Simulation summary

Task: estimate the GGA-PBEsol result for Tl3AsO3 in R3m.
Answer: volume 20.0 Å³/atom

Task: estimate the GW (G0W0 from PBEsol) result for CdZnSSe in P3m1, no. 156.
Answer: calculated energy band gap 1.89 eV
When Cd0.5Zn0.5S0.5Se0.5 (wurtzite, P63mc) is measured, the band gap is 2.45 eV (film, 300 K, optical transmission).

Task: estimate the PBE+U result for Rb2Co3CrF12 in C2/m, no. 12.
Answer: maximum local spin moment 3.230 μ_B

Q: What does GGA-PBE give for trigonal Cs3Sb2Br9 in P-3m1 (+2% uniaxial strain along [1-100])?
A: The volume is 41.3 Å³/atom.
When unstrained Cs3Sb2Br9 (P-3m1) is measured, the volume is 37.80 Å³/atom (diffraction).

Task: estimate the SevenNet-0 (machine-learned potential) result for Pb2TiRuO6 in I4/m, no. 87 (+1.6% uniaxial strain along [001]).
Answer: strain energy 1.476 meV per atom and uniaxial stress σ (positive in tension) 2.326 GPa

Task: estimate the GGA-PBEsol result for lanthanum dititanate pyrochlore (+2% biaxial strain in the (001) plane).
Answer: volume 12.9 Å³/atom
Experiment gives unstrained La2Ti2O7 (P21) a volume of 12.65 Å³/atom (diffraction).

Task: estimate the revTPSS result for CdMg3O4 in Pm, no. 6.
Answer: volume 13.1 Å³/atom

Q: What does r²SCAN give for LaYN2 in P4/mmm, no. 123?
A: The a is 3.619 angstrom, the unit cell dimension c is 5.113 angstrom, the density is 6.343 g cm⁻³ and the average nearest-neighbor distance is 2.556 angstrom.

Q: What does HSE give for cubic zinc(II) sulfide?
A: The calculated lowest direct band-gap energy E_dir is 3.314 eV.
Measurements on ZnS (F-43m) find a band gap of 3.8 eV (sphalerite, p-type).

Task: estimate the GGA-PBE result for Hf3Si3N8 in R3, no. 146.
Answer: calculated lowest direct band-gap energy E_dir 2.875 eV

Q: What does PET-OMat-S (machine-learned potential) give for Mn2CoPd in P4/mmm, no. 123?
A: The elastic stiffness constant C44 is 94.07 GPa.

Q: What does GGA-PBEsol give for a sheet of BiSbSe3?
A: The average nearest-neighbor distance is 2.804 angstrom, the thickness t measured between outermost atomic centres is 6.935 angstrom, the a is 4.047 angstrom, the unit cell dimension b is 7.031 angstrom and the avg. 1NN shell distance (Se site) is 2.914 angstrom.

Task: estimate the GGA-PBE result for Ga8P5As3 in Pm, no. 6.
Answer: a 6.830 angstrom, unit cell dimension b 3.944 angstrom, unit cell dimension c 12.99 angstrom, density 4.449 g cm⁻³, average nearest-neighbor distance 2.400 angstrom and angle β between the conventional lattice vectors a and c 90.01 °

Task: estimate the HSE06@PBE result for SnCO4 in P2.
Answer: calculated lowest direct band-gap energy E_dir 3.465 eV

Task: estimate the GGA-PBEsol result for Hf2Ti5N7 in Immm, no. 71 (-3.6% biaxial strain in the (001) plane).
Answer: largest Hf–ligand distance in the first coordination shell 2.247 angstrom and out-of-plane strain ε_⊥ for the (001) orientation 2.622 %

Q: What does AM05 give for ScInAlN3 in P3m1, no. 156?
A: The m_h* (harmonic average over directions) is 0.610 mₑ.